Calculated properties

With GFN1-xTB (tight binding), we obtain for trigonal In2Ga3AlN6 (P3m1) (under biaxial strain of +1.6% in the (11-20) plane, other dimensions fixed) a strain energy of 4.826 meV/atom and an average in-plane normal stress (+ tensile, − compressive) of 3.250 GPa.
With GLLB-SC, we obtain for monoclinic MgZnSiO4 (C2/m) (-3% axial strain along [010] at fixed cross-section) a calculated electronic band gap of 6.18 eV.
Calculations on trigonal Cd6S3SeTe2 (P3m1) with AM05 (remark: doubtful: it includes the strain energy of another functional's geometry) yield a ΔE_f of -0.47 eV/atom.
With r²SCAN+rVV10, we obtain for ZrSiO4 (I-4m2) (remark: doubtful) an effective mass of electrons of 1.19 m0.
Calculations on C15 ScAl2 (Fd-3m) (ε_biax = +4.5% in the (001) plane) with WC (remark: without LO-TO splitting) yield a top zone-centre optical mode of 433 cm^-1.
With GFN1-xTB (tight binding), we obtain for orthorhombic Ga3Al3P4As2 (Pmm2) a B_0 of 63 GPa.
With GGA-PBE, we obtain for monoclinic GeSi2N4 (P2_1/m) a unit-cell edge length a of 7.793 angstrom, a b of 2.985 angstrom, a unit-cell edge length c of 7.824 angstrom, a volumetric mass density of 3.881 g/cm3, a mean nearest-neighbour distance of 1.758 angstrom and a conventional-cell β of 119.7 deg.
With PET-OMat-S (machine-learned potential), we obtain for Pd2CuSn (P3m1) (remark: without LO-TO splitting) a top zone-centre optical mode of 215 cm^-1.
With EAM (force field), we obtain for hexagonal Zr4Al3 (P6/mmm) (ε_biax = -1.2% in the (0001) plane) (remark: doubtful: it relaxed to a cell whose proportions differ from the given one's by over 8%) a cell volume per atom of 20.2 A^3/atom.
With SevenNet-0 (machine-learned potential), we obtain for tetragonal FeCo2Ni (P4mm) a B_0 of 174 GPa.
Calculations on rhombohedral ScZnAlO4 (R3m) (ε_biax = -2% in the (0001) plane) with PW91 yield a cell volume per atom of 10.9 A^3/atom.
Calculations on rhombohedral InGa5As6 (R3) with PBEsol+D3 (remark: doubtful: the gap is so narrow that the bands may be inverted) yield a harmonic mean of the directional hole effective masses of 0.058 m0.
With PBE+U, we obtain for triclinic NaLiVF6 (P1) a unit-cell edge length a of 5.031 angstrom, a b of 8.890 angstrom and a unit-cell edge length c of 8.911 angstrom.
With GGA-PBEsol, we obtain for tetragonal LuYAl2O6 (P4/mmm) a unit-cell edge length a of 3.674 angstrom, a unit-cell edge length c of 7.348 angstrom, a volumetric mass density of 6.928 g/cm3, a mean nearest-neighbour distance of 1.987 angstrom, a shortest O–X distance (X in the first shell) of 1.831 angstrom and a largest O–ligand distance in the first coordination shell of 1.843 angstrom.
Calculations on trigonal Zr2TaN3 (P-3m1) with MS2 yield a calculated electronic band gap of 0.00 eV.
Calculations on rock-salt CdS (Fm-3m) with GGA-PBE yield a cell volume per atom of 20.8 A^3/atom. When CdS (F-43m) is measured, the volume is 24.81 Å³/atom (diffraction).
Calculations on hexagonal Ta3SnS6 (P6_3/mcm) (ε_biax = -2% in the (0001) plane) with revPBE yield a density of states within about 0.4 eV of the Fermi energy of 0.272 states/eV per atom.
Calculations on monoclinic Pt2CoVSi4 (Pm) with PET-OMat-S (machine-learned potential) yield a lowest zone-centre optic mode frequency (negative when imaginary) of 85.68 cm^-1.
Calculations on eta-MgZn2 with GGA-PBEsol (remark: doubtful) yield a density of states within about 0.4 eV of the Fermi energy of 0.263 states/eV per atom.
With PET-OMat-S (machine-learned potential), we obtain for hexagonal ordered W0.5Mo0.5O3 (P6/mmm) a B_0 of 161 GPa.
With AM05, we obtain for orthorhombic Na2GeO3 (Cmc2_1) a cell volume per atom of 14.1 A^3/atom. As measured, it has a volume of 13.83 Å³/atom (diffraction).
Calculations on AlB5P6 (Pm) with rev-vdW-DF2 yield a harmonic mean of the directional hole effective masses of 0.352 m0.
With PET-OMat-S (machine-learned potential), we obtain for monoclinic ordered Sn0.25Si0.75S2 (C2) (under +3.6% shear between [010] and [001]) a strain energy of 2.306 meV/atom and a τ of 0.827 GPa.
With GGA-PBEsol, we obtain for rhombohedral AlInO3 (R3c) a harmonic mean of the directional hole effective masses of 2.684 m0.
Calculations on hexagonal InGaO3 (P6_3/mmc) (-1.5% [0001] uniaxial strain) with GGA-PBEsol yield a unit-cell edge length a of 3.345 angstrom, a unit-cell edge length c of 11.88 angstrom, a volumetric mass density of 6.707 g/cm3, a mean nearest-neighbour distance of 1.987 angstrom, a shortest O–X distance (X in the first shell) of 1.931 angstrom and a largest O–ligand distance in the first coordination shell of 2.188 angstrom. Measurements on unstrained InGaO3 (P63/mmc) find a = 3.31, c = 12.039 Å (database record of J. Inorg. Nucl. Chem. 30).
Calculations on tetragonal Co3Cu (P4/mmm) with LDA yield a density of states within about 0.2 eV of the Fermi energy of 1.133 states/eV per atom, a mean Fermi speed of 2.818 10⁵ m/s, a spin polarization near the Fermi level of -72.08 % and a largest on-site spin moment of 1.607 Bohr magnetons.
Calculations on monoclinic AgCu2In (Pm) with PBE+D3(BJ) yield a density of states within about 0.2 eV of the Fermi energy of 0.325 states/eV per atom.
Calculations on a two-dimensional structure of NbTe2 with GGA-PBEsol yield a mean nearest-neighbour distance of 2.784 angstrom, a separation of the outermost nuclei along the surface normal of 3.731 angstrom, a unit-cell edge length a of 3.579 angstrom and a mean distance between the niobium site and the 6 closest atoms of 2.784 angstrom.
With GGA-PBE, we obtain for orthorhombic RuCoMnNi (Pmmm) (lattice parameters set to RuCoPdNi values) (remark: doubtful) a density of states within about 0.2 eV of the Fermi energy of 1.615 states/eV per atom.
Calculations on tetragonal ordered In0.25Ga0.25Al0.5N (P-42m) (+1.6% axial strain along [001] at fixed cross-section) with GGA-PBEsol yield a mean nearest-neighbour distance of 1.955 angstrom, a shortest Al–X distance (X in the first shell) of 1.923 angstrom and a largest Al–ligand distance in the first coordination shell of 1.923 angstrom.
With r²SCAN, we obtain for B2 YRh (Pm-3m) (at p = 8 GPa) (remark: doubtful) a density of states within about 0.2 eV of the Fermi energy of 0.468 states/eV per atom and a mean Fermi speed of 5.385 10⁵ m/s.
Calculations on trigonal YLuO3 (P3m1) (ε_biax = +3.6% in the (0001) plane) with GW (G0W0@PBE) (remark: doubtful: the result may have an error that comes from the set-up or the analysis) yield a calculated direct band gap of 5.050 eV.